With DFT (r2SCAN), we obtain for Ba$_{2}$CdAs$_{2}$ (barium cadmium arsenide) in Cmc2$_{1}$ a volume of 33 Å³ per atom. Experimentally, Ba2CdAs2 (Cmc21) has a volume of 32.18 Å³/atom (150 K, diffraction).